Simulation summary

With DFT-PBEsol, we obtain for a 2D sheet of Bi2MnTe4 (in-plane ε_xx = ε_yy = +3%) a computed band gap E_g of 0.50 eV.
With DFT (LDA), we obtain for ScGaN2 in P4/mmm (-2.4% uniaxial strain along [100]) an E_strained − E_unstrained of 7.597 meV per atom and a uniaxial stress σ (positive in tension) of -10.17 GPa.
Calculations on CoNiSnSi in P4mm (-1.5% biaxial strain in the (001) plane) with DFT (LDA) yield a computed band gap E_g of 0.00 eV.
With DFT-PBEsol, we obtain for trigonal Sn2CuAu in P-3m1 (under uniaxial strain of +3.6% in the [0001] direction) a cell length a of 4.180 Å, a cell parameter along the c axis of 5.426 Å, a crystal density of 10.07 g/cm^3, a mean distance to the closest neighbouring atom of 2.711 Å and a shortest bond length from Cu to its first coordination sphere of 2.710 Å. Measurements on unstrained Sn2CuAu (P-3m1) find a = 4.26, c = 5.269 Å (single crystal, X-ray diffraction).